## monoclinic GeSi$_{13}$C$_2$ (Cm, #8), neutral $\mathrm{V_{Si}}$ (site 8 of 10), supercell size: 32 atoms
SCAN results
electronic density of states near the Fermi level (within about 0.4 eV): 0.145 states/eV per atom

## MgS2 (Pa-3), (001) surface, 12.1 Å film
r²SCAN results
γ$_{surf}$: 0.48 J/m2

## tetragonal lanthanum nickel aluminum germanide La$_2$NiAl$_4$Ge$_2$(100) (I4/mmm, #139), film thickness 6.3 Å
HSE results
work function Φ: 3.61 eV

## YPd$_2$Au$_8$ intermetallic, slab model of the (100) surface, thickness ≈ 7 Å, indices referred to the ordered cell
GGA-PBEsol results
lattice parameter along the a axis: 4.066 Å
b-axis lattice constant: 6.480 Å
mean nearest-neighbour (NN) spacing: 2.726 Å
thickness d from the bottommost to the topmost atom: 5.926 Å

## MgAl2Se4 (I-42m), Cl substituting for Se, 1 in 20
HSE results
remark: doubtful: this method may have relaxed the cell to another structure than the given one
calculated largest energy gap near the Fermi level: 2.308 eV
calculated energy separation between the highest filled and lowest empty states: 0.000 eV

## rhombohedral Mg$_2$Pd$_3$Sn$_2$ intermetallic (R3m, #160), (11$\bar{2}$0)-oriented surface, film thickness 4.5 Å
HSE results
calculated energy band gap: 0.00 eV

## orthorhombic MgZrRh intermetallic (Pnma, #62), (001)-oriented surface, film thickness 8.2 Å
HSE results
work function Φ: 3.36 eV

## tetragonal BaNiGa$_3$ intermetallic (I4mm, #107)
PBEsol+DMFT results
maximum long-time d-shell magnetic moment in the paramagnetic phase: 0.077 Bohr magnetons
instantaneous d-shell moment (maximum over sites): 0.979 Bohr magnetons
quasiparticle mass enhancement 1/Z: 1.132

## trigonal barium molybdenum tungsten oxide BaMoWO$_6$ (P312, #149)
GGA-PBEsol results
remark: doubtful: the cell and its end members may not have kept one structure
mixing energy relative to BaW$_2$O$_6$ and BaMo$_2$O$_6$ in the C2/m structure: 66.85 meV per atom

## rhombohedral cobalt copper sulfide Co$_3$Cu$_3$S$_8$ (R$\bar{3}$m, #166), neutral $\mathrm{Cu_{Co}}$, supercell size: 28 atoms
r2SCAN+rVV10 results
electronic density of states near the Fermi level (within about 0.4 eV): 0.552 states/eV per atom

## orthorhombic La$_2$Au$_4$ZnGa$_3$ intermetallic (C222, #21), $\mathrm{Zr_{La}}$, substitution level 1/6
GGA-PBEsol results
electronic density of states near the Fermi level (within about 0.4 eV): 0.553 states/eV per atom

## cubic ZrRhZnIn intermetallic (F$\bar{4}$3m, #216), neutral $\mathrm{V_{Rh}}$, supercell size: 32 atoms
GGA-PBEsol results
electronic density of states near the Fermi level (within about 0.4 eV): 0.415 states/eV per atom

## monoclinic bismuth sulfide BiS$_2$ (C2/m, #12)
HSE06+D3 results
calculated energy band gap: 1.78 eV
experiment: optical gap = 1.1 eV (at an unstated temperature, by UV-Vis-NIR spectroscopy)

## monoclinic cesium potassium nickel oxide Cs$_2$K$_2$NiO$_4$ (Cm, #8)
GGA-PBEsol results
volume: 20.4 Å^3/atom

## HfGeO4 (P-421m), (100) surface, 11.6 Å film
HSE results
γ$_{surf}$: 1.00 J/m2

## V4N2PAs (P-6m2)
r2SCAN+SOC results
electronic density of states near the Fermi level (within about 0.2 eV): 0.661 states/eV per atom

## Y4Se3O2 (C2/m), S substituting for Se (6-fold site), 1 in 9
r2SCAN+rVV10+SOC results
electronic density of states near the Fermi level (within about 0.4 eV): 0.305 states/eV per atom

## La2PdSb2 (P63mc), neutral Pd interstitial, 40-atom cell, from the pure elements
HSE results
remark: doubtful: it includes the strain energy of another functional's geometry
energy of formation: -0.58 eV

## triclinic HgTeCl (P$\bar{1}$, #2), freestanding sheet, 2-layer slab
LDA results
electron band mass: 0.23 m_0

## orthorhombic barium silver vanadium selenide BaAg$_2$VSe$_4$ (I222, #23)
AM05 results
electronic density of states near the Fermi level (within about 0.4 eV): 0.343 states/eV per atom
spin polarisation near the Fermi level: 89.26 %
highest spin moment of any atom: 1.141 Bohr magnetons

## GaAlIn3BP6 (#8)
r²SCAN results
electron band mass: 0.42 m_0

## monoclinic Mg$_2$Zn$_2$S$_3$Se (Pm, #6), neutral $\mathrm{Se_{S}}$ (site 1 of 3), supercell size: 32 atoms
HSE results
calculated largest energy gap near the Fermi level: 3.395 eV
calculated energy separation between the highest filled and lowest empty states: 3.395 eV

## tetragonal NbPd$_9$Al$_2$ intermetallic (P4/mmm, #123), neutral $\mathrm{V_{Pd}}$ (site 2 of 4), supercell size: 48 atoms
mTASK results
electronic density of states near the Fermi level (within about 0.4 eV): 0.350 states/eV per atom

## rhombohedral Ru$_5$Co$_2$ intermetallic (R$\bar{3}$m, #166)
GGA-PBEsol results
electronic density of states near the Fermi level (within about 0.2 eV): 1.181 states/eV per atom
spin polarisation near the Fermi level: -15.90 %
arithmetic mean of the Voigt and Reuss shear moduli: 169.3 GPa
Hill Young's modulus E$_H$: 427.3 GPa
c$_{11}$: 578.6 GPa
c$_{12}$: 193.2 GPa